First-principles data

DFT-HSE06 predicts that KBe4As3 [P4/mmm, tetragonal] has a calculated Eg (direct) of 1.568 eV.

PBEsol+D3(BJ) predicts that GaAl2PAs2 [P3m1, trigonal] (under 2 GPa) has a calculated Eg (direct) of 1.705 eV.

rev-vdW-DF2 gives 2H-tungsten(IV) selenide (-0.5% uniaxial strain parallel to [11-20]) a calculated Eg (direct) of 1.548 eV. In experiments on WSe2 (P63/mmc), the smallest direct gap is 1.69 eV (as the energy of the A exciton, extrapolated to 0 K, by reflectance contrast spectroscopy, on a flake 20 nm thick).

DFT-HSE06 predicts that SnGe3S4 [Pm, monoclinic] (+2.4% (001) biaxial strain) has a calculated Eg (direct) of 1.933 eV. Experimentally, Ge0.75Sn0.25S (Pnma) has a smallest direct gap of 1.43 eV (nanostructure, diffuse reflectance).

r2SCAN+D3(BJ) gives HfZrS2Te2 [Cm, monoclinic] (+2% biaxial (100) strain at constant perpendicular cell length) a calculated Eg (direct) of 0.653 eV.

evGW0@r2SCAN gives Li2TlAsI6 [R-3, rhombohedral] (+2% axial strain along [0001] at fixed cross-section) a calculated Eg (direct) of 3.400 eV.

DFT-PBEsol predicts that AuCd2InS4 [I-42m, tetragonal] (remark: doubtful: the gap is so narrow that the bands may be crossed or inverted) has a calculated Eg (direct) of 0.035 eV.

DFT-HSE06 predicts that Al5P2As2Bi [R3m, rhombohedral] (-0.5% (0001) biaxial strain) (remark: doubtful) has a calculated Eg (direct) of 0.713 eV.